Simulation summary

SCAN0 predicts that MgBeGe2P4 (I-4) has a theoretical energy gap of 2.75 eV.
HSE06+D3 gives InSiS3 (P-31m) (-0.5% biaxial strain in the (0001) plane) a theoretical energy gap of 2.41 eV.
HSEsol+SOC gives YPb2 (Cmcm) (+1.5% biaxial strain in the (100) plane, other dimensions held) a theoretical energy gap of 0.00 eV.
HSE06+D3(BJ) predicts that FeAs2O (Pmc2_1) (-2.4% uniaxial strain along [100]) has a theoretical energy gap of 1.74 eV.
PBEsol+DMFT predicts that ordered Zr0.5Ti0.5Mn2 (F-43m) has a theoretical energy gap of 0.00 eV.
HSE06 predicts that HgSnSe (Cmme) (+1% biaxial strain in the (001) plane) has a theoretical energy gap of 0.00 eV.
r2SCAN+SOC gives ScPtGa (P6_3/mmc) a theoretical energy gap of 0.00 eV.
When Bi2O2BrI (alloy, P4/nmm) is measured, the band gap is 1.81 eV (diffuse-reflectance absorption edge). HSE06+D3(BJ) predicts that Bi2O2BrI (P4mm) has a theoretical energy gap of 2.34 eV.
In experiments on unstrained InGaZnO4 (R-3m), the band gap is 3.5 eV (single crystal). r²SCAN predicts that InGaZnO4 (R3m) (+4.5% shear strain between [0001] and [11-20]) has a theoretical energy gap of 1.70 eV.
optB88-vdW predicts that Al5As2Bi3 (R3m) (on the lattice of Al5As2Sb3) has a theoretical energy gap of 0.00 eV.
PBEsol predicts that ordered Ta0.5Nb0.5Al2 (F-43m) (on the lattice of ZrNbAl4) has a theoretical energy gap of 0.00 eV.
HSE12s predicts that ZnLaPtAu (R3m) has a theoretical energy gap of 0.00 eV.
HSE06 predicts that ordered Ga0.625Al0.375As (R3m) has a theoretical energy gap of 1.63 eV.
HSE06 predicts that CsAg2RhF6 (R-3) (+1.6% uniaxial strain along [11-20], other dimensions held) has a theoretical energy gap of 3.90 eV.
HISS+SOC gives SrPbMgO2ICl (Cm) (on the lattice of SrPbCdO2ICl) a theoretical energy gap of 3.79 eV.
HSE06 gives Ca2RhSi (Amm2) a theoretical energy gap of 0.00 eV.
HSEsol gives Ti4Ni4In2BiSb (I-4) (-1% biaxial strain in the (001) plane) a theoretical energy gap of 0.57 eV.
HSE06 gives RbMgBi (P4/nmm) a theoretical energy gap of 0.87 eV.
HISS+SOC gives HfTi4S4Se6 (P3m1) (-2.4% uniaxial strain along [1-100]) a theoretical energy gap of 0.00 eV.
evGW0@r2SCAN gives Rb2NaAsCl6 (Fm-3m) a theoretical energy gap of 5.33 eV.
HSE06 predicts that Mg3ZrAu4 (Im-3m) has a theoretical energy gap of 0.00 eV.
In experiments on MgSiO3 (enstatite, Pbca) at ambient pressure, the band gap is 8.8 eV (300 K, normal-incidence specular reflectance). WC gives magnesium metasilicate (R32) (at 6 GPa) a theoretical energy gap of 5.47 eV.
r2SCAN+SOC predicts that Pt2Cu5Ni (I4/mmm) (-2% biaxial strain in the (100) plane) has a theoretical energy gap of 0.00 eV.
GW (G0W0 from r2SCAN) predicts that TaSbV2O10 (Amm2) has a theoretical energy gap of 3.30 eV.